Calculated properties

DFT (r2SCAN) gives the (10-10) surface of YbAuIn (P-62m) (20.2 Å film) an electron work function of 3.3 eV.
r2SCAN+D3(BJ)-ATM predicts that a neutral Ti monovacancy (VTi) (site 2 of 3) in In$_{6}$Ti$_{5}$ (Immm) (Ti-rich limit, 33-atom supercell) has a defect formation enthalpy ΔH$_{f}$ of -0.6 eV.
DFT (LDA) gives the (100) surface of MoP2 (Cmc21) (4.7 Å film) a calculated energy gap of 0.0 eV. In the lab, bulk MoP2 (orthorhombic Cmc21) shows a band gap of 0 eV (metallic, no gap).
PET-OMat-S (machine-learned potential) predicts that a neutral Fe antisite on the Hf site (FeHf) (next to 12 Fe, 3 Hf and 1 Zr) in Fe$_{8}$Hf$_{2}$TaZr (P3m1) (36-atom supercell, referenced to the pure elements) has a defect formation enthalpy ΔH$_{f}$ of 1.1 eV.
DFT (LDA) gives the (001) facet of Cu$_{4}$Ni$_{4}$Zn (I4/mmm) (thickness t = 7.1 Å) a mean density of states in a window of roughly ±0.2 eV centred on E$_{F}$ of 1.104 states/eV per atom.
PET-MAD-S 1.6 (machine-learned potential) gives AuAg (P-6m2) a formation energy from the elements of 0.0 eV atom⁻¹. As measured, Ag0.5Au0.5 (alloy, Fm-3m) has a formation enthalpy of -0.95 kcal/mol (solid solution).
DFT (r2SCAN) gives a neutral Pb antisite on the Sn site (PbSn) (next to 6 S) in Pb$_{3}$S$_{3}$SeSn (Cm) (48-atom supercell, referenced to the pure elements) (remark: doubtful: it includes the strain energy of another functional's geometry) a defect formation enthalpy ΔH$_{f}$ of -0.5 eV.
BEEF-vdW gives ordered HfS$_{0.5}$Te$_{1.5}$ (C2/m) a mean density of states in a window of roughly ±0.4 eV centred on E$_{F}$ of 0.214 states/eV per atom.
GW (G₀W₀@r2SCAN) gives AlGa$_{2}$N$_{3}$ (C222$_{1}$) a calculated maximum gap around the Fermi energy of 3.879 eV and a calculated energy of the lowest unoccupied state relative to the highest occupied state of 3.879 eV. Experiment gives AlGa2N3 (alloy, P63mc) a band gap of 4.09 eV (film, photoluminescence peak).
DFT (PBEsol) predicts that a Co-for-Ir substitution (CoIr) (next to 6 Gd and 3 In) in GdInIr (P31m) (1 in every 9 substituted) has an energy of substitution of 1.3 eV.
DFT (r2SCAN) predicts that the (100) facet of Bi$_{2}$Se$_{2}$Te (Immm) (thickness t = 12.7 Å) has a calculated smallest direct gap of 1.231 eV. Experiment gives bulk Bi2Se2Te (alloy, R-3m) a band gap of 0.25 eV (ARPES at 10-80 K).
hybrid DFT (HSE06) gives a neutral Ca monovacancy (VCa) (site 3 of 3) in Ca$_{5}$Mg$_{4}$Y (P4/mmm) (cell size N$_{atoms}$ = 40) a mean density of states in a window of roughly ±0.4 eV centred on E$_{F}$ of 0.872 states/eV per atom.
EAM (force field) predicts that Co$_{8}$Ti (I4/mmm) has a bulk modulus B$_{0}$ of 166 GPa.
r2SCAN-L gives a Nb-for-Si substitution (NbSi) in β-silicon nitride (P6$_{3}$/m) (1 in every 18 substituted) a total spin magnetic moment of the cell of 1 μB and a maximum site-projected spin moment of 0.680 μB.
DFT (LDA) gives a nanosheet of zirconium diselenide (P6$_{3}$mc) (thickness 1 layer) a cleavage energy E$_{cl}$ of 0.2 J m-2.
rMGGAC predicts that a sheet of AsP (P2/m) (1 layer) has a valence band maximum below the vacuum level of 6.1 eV.